Calculated properties

formula	space group	case	method	remark	electron affinity [eV]	measured
Nb2O5	Pmmn	(010) surface, 6.4 Å film	PBEsol	-	4.02	Nb2O5 (phase not stated): electron affinity = 4.33 eV
TiO2(B)	C2/m	(100) surface, 11.8 Å film	HSE06	-	4.18	TiO2 (phase not stated): electron affinity = 4.1 eV
LaB6	Pm-3m	(111) surface, 4.8 Å film	r2SCAN	-	3.79	-
ordered ZnS<sub>0.5</sub>Se<sub>0.5</sub>	P3m1, #156	(11-20) surface plane, film thickness 5.8 Å	LDA	-	3.83	-
w-boron nitride	-	(10-10) surface plane, film thickness 8.8 Å	MS2	-	2.27	BN (cubic, F-43m): electron affinity = -0.3 eV
diamond cubic silicon	-	(001) surface plane, 5.5 Å thick hydrogen-passivated film	optB86b-vdW	-	3.48	-
cesium monosilicide (CsSi)	Cmcm, #63	(001) surface plane, film thickness 7.8 Å	PBEsol	-	2.07	-
antifluorite magnesium germanide	Fm-3m, #225	(111) surface plane, film thickness 7.4 Å	PBE	-	2.71	-
Ge<sub>2</sub>Si	C2/m, #12	(100) surface plane, 17.8 Å thick hydrogen-passivated film	PBEsol	-	3.59	-
beta-TaNO	-	(001) surface plane, film thickness 7.7 Å	HSE06@PBE	-	4.40	-
W2Se3S	Cm	sheet, 2 layers	PBE+D3(BJ)	doubtful	3.71	-
Zn<sub>2</sub>As<sub>3</sub>I	C2/c, #15	(001) surface plane, film thickness 3.9 Å	MS2	-	3.75	-
(11-20)-oriented hexagonal RbPb2AsBr2 surface	P-6m2, No. 187	8.6 Å film	LDA	-	3.63	-
InCr<sub>3</sub>O<sub>4</sub>Cl<sub>4</sub>	Pmm2, #25	freestanding sheet, 2 monolayers	r²SCANh	doubtful	4.23	-
antifluorite sodium sulphide	-	(111) surface plane, film thickness 3.8 Å	PBE	-	1.66	-
bismuth telluroiodide (BiTeI)	P3m1, #156	freestanding sheet, 1L nanosheet	HSE06@PBE	doubtful	4.16	-
AlBNP	P3m1, #156	(11-20) surface plane, film thickness 4.8 Å	HSE06@PBE	-	3.63	-
yttrium tantalate (YTaO<sub>4</sub>)	I-4m2, #119	(100) surface plane, film thickness 4.0 Å	PBE	-	2.63	-
MgGeN2	P3m1	(11-20) surface, 8.0 Å film	PBE	-	4.23	-
GeSi5	I-4m2	(100) surface, 3.9 Å film, hydrogen-capped	BLYP	-	2.59	-
HfTiO4	C2/m	(100) surface, 5.1 Å film	PBEsol	-	3.39	-
wurtzite cadmium sulphide	P6<sub>3</sub>mc, #186	(10-10) surface plane, film thickness 3.6 Å	PBEsol	-	3.77	CdS (P63mc): electron affinity = 4.8 eV (single crystal, photoemission)
HAlSO	-	freestanding sheet	PBE+D4	-	1.45	-
galena (lead(II) sulfide)	-	(110) surface plane, film thickness 10.6 Å	PBE	-	4.26	PbS (Fm-3m): electron affinity = 4.6 eV (300 K)